Computed values

Q: What does LDA give for Sc2MnAlO6 (P4/mmm)?
A: The atomic volume is 9 Å3/atom.

Task: estimate the PET-MAD-S 1.6 (machine-learned potential) result for Cu3Au-type Rh3Hf.
Answer: atomic volume 15 Å3/atom
Measurements on Rh3Hf (Pm-3m) find a volume of 14.96 Å³/atom (diffraction).

Task: estimate the r2SCAN result for CsBiRe2O8 (P-3m1) (-1.5% biaxial strain in the (0001) plane).
Answer: atomic volume 22 Å3/atom

Q: What does PET-OMat-S (machine-learned potential) give for t-Te?
A: The atomic volume is 35 Å3/atom.
Experiment gives it a volume of 33.77 Å³/atom (diffraction).

Task: estimate the GFN1-xTB (tight binding) result for Ge3SiC (R3m) (-3% uniaxial strain along [0001]).
Answer: atomic volume 19 Å3/atom

Task: estimate the PBEsol result for HfMo3N4 (P-3m1).
Answer: atomic volume 10 Å3/atom

Task: estimate the PBEsol result for CaI2 (Pnnm) (+0.8% uniaxial strain along [010]).
Answer: atomic volume 40 Å3/atom

Q: What does r2SCAN+D3(BJ)-ATM give for trigonal Sc3B5N8 (P3m1, no. 156)?
A: The atomic volume is 10 Å3/atom.